DFT results

LDA run on LaAsO4 [I41/amd], at 8 GPa (remark: doubtful) finished: smallest first-neighbour distance of arsenic = 1.688 Å, longest As–neighbour distance in the first coordination sphere = 1.688 Å
Stillinger-Weber (force field) run on Hg5S2Se2Te [R3m] finished: Voigt–Reuss–Hill shear modulus = 18.19 GPa, Young's modulus E in the Hill approximation = 49.05 GPa, elastic stiffness c11 = 76.85 GPa, elastic stiffness c12 = 42.38 GPa, elastic stiffness c13 = 39.93 GPa, elastic stiffness c33 = 86.74 GPa
r2SCAN run on SnSiO4 [Pc], -2% biaxial strain in the (001) plane finished: longest Sn–neighbour distance in the first coordination sphere = 2.221 Å, strain along the (001) plane normal = 0.826 %
PBEsol run on ThAu [Cmcm] finished: wavenumber of the lowest-lying optical phonon at the Brillouin zone centre (negative if imaginary) = 58.61 cm^-1
r2SCAN run on Sc4Mn7Al [P-3m1], ε_[11-20] = -3%, uniaxial finished: volume = 14 A^3/atom
PET-OMAD-S (machine-learned potential) run on NaYAsBr [R3m], ε_biax = +1% in the (0001) plane finished: strain energy per atom = 1.444 meV per atom, mean in-plane stress (negative in compression) = 0.846 GPa
PBE+U run on V2Bi2Ga2O9 [Pbam] finished: maximum spin magnetic moment on a single atom = 1.860 μ_B
PBE run on YFeGa3Ge [I4mm] finished: heat of formation = -0.4 eV/atom
PW91 run on Ti2Nb4C3 [P-3m1] (remark: doubtful: it includes the strain energy of another functional's geometry) finished: heat of formation = -0.6 eV/atom
rVV10 run on α-MoTe2, ε_[1-100] = +3.6%, uniaxial (remark: without LO-TO splitting) finished: maximum zone-center phonon frequency (no LO-TO splitting) = 270 cm^-1 [experimental value: unstrained MoTe2 (P63/mmc): highest zone-centre phonon 290 cm⁻¹ (micro-Raman)]
PBEsol+D3 run on InS, freestanding sheet, in-plane strain: +3%, biaxial finished: strain energy per atom = 13.50 meV per atom, average in-plane stress σ_2D (+ tensile, − compressive) = 2.108 N/m
PBEsol run on cubic SrTiO3 [Pm-3m] finished: volume = 12 A^3/atom [experimental value: volume 11.85 Å³/atom (diffraction)]
PBE run on YPb2BiO6 [Fm-3m] finished: wavenumber of the lowest-lying optical phonon at the Brillouin zone centre (negative if imaginary) = -193.2 cm^-1
PBEsol run on NbZrGe2O8 [P-4m2], under 6 GPa finished: volume = 10 A^3/atom
HSE06@PBE run on Cd3ZnCl8, freestanding sheet finished: calculated bandgap energy = 5.6 eV
PBEsol run on Sr2ZrSnO6 [Fm-3m], using the Sr2TiSnO6 cell parameters finished: mean NN distance = 2.148 Å, avg. NN distance at the Zr site (6 neighbors) = 2.002 Å